Experiment gives MoP (P-6m2) a = 3.23, c = 3.207 Å (WC type, hexagonal) and a density of 7.34 g/cm³ (hexagonal, 298 K). Within GGA-PBE, WC-type MoP is found to have a unit-cell edge length a of 3.241 angstrom, a c-axis length of 3.194 angstrom, a crystal density of 7.251 g/cm³, an average nearest-neighbor distance of 2.460 angstrom, a shortest P–neighbor distance in the first coordination shell of 2.460 angstrom and a distance from P to its farthest first-shell neighbor of 2.460 angstrom. Within r²SCAN, Ba6SiGeO10 (space group I-42m) (+1% biaxial strain in the (110) plane, other dimensions held) is found to have a ΔE vs. the undeformed cell of 1.558 meV/atom and a half-trace of the in-plane stress tensor (compression negative) of 1.839 GPa. Within GGA-PBE, Pd3CoSi4 (space group #6) (at 8 gigapascals) is found to have a mean density of states in a window of roughly ±0.2 eV centred on E_F of 0.276 states/eV per atom. hcp Li (space group #194) (+3.6% biaxial strain parallel to (11-20), zero out-of-plane strain) was studied in optB88-vdW (remark: without LO-TO splitting), where its highest optical phonon frequency at Γ equals 282 cm⁻¹. A sheet of BiSbSeTe2 was studied in DFT-LDA (remark: doubtful), where its ionization energy equals 5.7 eV. VTaC2 (space group R-3m) (+1% biaxial strain in the (10-10) plane) was studied in GGA-PBE, where its c-axis length equals 15.04 angstrom, its crystal density equals 10.27 g/cm³, its average nearest-neighbor distance equals 2.154 angstrom, its shortest Ta–neighbor distance in the first coordination shell equals 2.204 angstrom, its distance from Ta to its farthest first-shell neighbor equals 2.215 angstrom and its strain perpendicular to the (10-10) plane equals -0.560 %. Within HSE06@PBE, B6N5P (space group Cm) (-1% biaxial strain in the (010) plane) is found to have a theoretical minimum direct energy gap of 3.206 eV. MgHgS2 (space group R3m) (+3% biaxial strain in the (0001) plane) was studied in r²SCAN, where its unit-cell edge length a equals 4.231 angstrom, its c-axis length equals 19.44 angstrom, its crystal density equals 4.777 g/cm³, its average nearest-neighbor distance equals 2.501 angstrom, its shortest Hg–neighbor distance in the first coordination shell equals 2.580 angstrom and its distance from Hg to its farthest first-shell neighbor equals 2.587 angstrom. Experimentally, Cs2AgInBr6 (Fm-3m) at ambient pressure has an optical gap of 2.36 eV (powder, diffuse reflectance). Within GGA-PBEsol, double perovskite Cs2AgInBr6 (space group Fm-3m) (at 6 GPa) is found to have a theoretical E_g of 0.0 eV. Zn3CaO4 (space group #121) was studied in HSE06@PBE, where its theoretical minimum direct energy gap equals 3.161 eV. CuCrAsI (space group R3m) (+3% biaxial strain in the (0001) plane, other dimensions held) was studied in GGA-PBE, where its average nearest-neighbor distance equals 2.481 angstrom, its shortest I–neighbor distance in the first coordination shell equals 2.714 angstrom and its distance from I to its farthest first-shell neighbor equals 2.714 angstrom. Within PET-OMat-S (machine-learned potential), T2-V5B2Si (+2% biaxial strain parallel to (001), zero out-of-plane strain) is found to have a ΔE vs. the undeformed cell of 14.77 meV/atom and a half-trace of the in-plane stress tensor (compression negative) of 10.12 GPa. Within GGA-PBE, WHfO5 (space group #107) is found to have a mean atomic volume of 20 Å³ per atom. Within PET-OMat-S (machine-learned potential), TiMoN2 (space group P-6) (remark: without LO-TO splitting) is found to have a highest optical phonon frequency at Γ of 663 cm⁻¹. Within PBE+D3, Al3NAs2 (space group #44) is found to have a mean atomic volume of 18 Å³ per atom. alpha-SnO (space group #129) ((001) plane strained biaxially by -0.8%) was studied in PBE+D3(BJ), where its strain perpendicular to the (001) plane equals 0.477 %.